First-principles data

Measurements on GaP (wurtzite, P63mc) find a band gap of 2.13 eV (nanostructure, 4 K). Within GW (G₀W₀@PBE), hexagonal GaP (-1.5% (0001) biaxial strain, out-of-plane dimension fixed) is found to have a theoretical Eg (direct) of 2.264 eV. Within GW (G₀W₀@PBE), LiCdPO4 (I-4) is found to have a theoretical Eg (direct) of 6.155 eV.